DFT results

[rigid-ion Morse (force field)] MgZn5O6 in Cm, ε = -3% along [100], all other strain components zero: E_strain = 6.031 meV atom⁻¹, uniaxial normal stress (compression negative) = -5.555 GPa
[WC] ordered PbZr0.5Ti0.5O3 in P4/mmm (remark: doubtful): me* = 0.77 mₑ
[LDA] RuCo3Si4 in R3, (0001)-plane biaxial strain: +1%: magnetic moment per atom = 0.04 μB/atom
[PBE] Ba2ZrSnO6 in P4/mmm (remark: doubtful: it includes the strain energy of another functional's geometry): ΔHf = -2.67 eV atom⁻¹
[optB88-vdW] W3NbS5Se3 in P3m1: density of electronic states g(E) within roughly 0.4 eV on either side of the Fermi level = 0.249 states/eV per atom
[RPBE] MnFe3 in P4/mmm, under biaxial strain of +2% in the (110) plane, other dimensions fixed: magnetic moment per atom = 2.00 μB/atom
[MACE-MPA-0 (machine-learned potential)] AgCuSn2 in P3m1 (remark: without LO-TO splitting): top zone-centre optical mode = 185 cm^-1
[WC] CaMg2PBi in P3m1 (remark: without LO-TO splitting): top zone-centre optical mode = 291 cm^-1
[r2SCAN+D4] CuHFCl in R3m (remark: doubtful): reciprocal of the direction-averaged inverse hole effective mass = 0.957 mₑ
[PBE] Sc2AlGa3N6 in Cm: a-axis lattice constant = 9.447 Å, length of lattice vector b = 4.345 Å, lattice parameter c = 6.346 Å, density = 5.299 g/cc, mean nearest-neighbour distance = 2.008 Å, angle between the a and c axes of the conventional cell = 99.42 degrees
[TPSS] Ta2NbSi6 in C222, (001)-plane biaxial strain: -3%: density of electronic states g(E) within roughly 0.2 eV on either side of the Fermi level = 0.406 states/eV per atom
[r2SCAN+rVV10] CdZn5S6 in P3m1: mean atomic volume = 20.2 Å3/atom
[LDA] 1T-hafnium diselenide in P-3m1, (0001)-plane biaxial strain: -2%: E_strain = 9.035 meV atom⁻¹, average in-plane stress (tensile positive) = -2.804 GPa
[PBEsol] MgCo6Si4Ge2 in P3m1: a-axis lattice constant = 4.896 Å, lattice parameter c = 7.465 Å, density = 6.810 g/cc, mean nearest-neighbour distance = 2.350 Å, minimum first-shell distance around Ge = 2.366 Å, maximum first-shell Ge–neighbour separation r_max = 2.558 Å
[PBEsol] 4H-silicon carbide, (11-20)-plane biaxial strain: +0.8%: mean atomic volume = 10.5 Å3/atom [expt.: unstrained SiC (R3m): volume 10.33 Å³/atom (diffraction)]
[PBE0] CdHg2Te3 in Imm2: calculated band-gap energy = 0.98 eV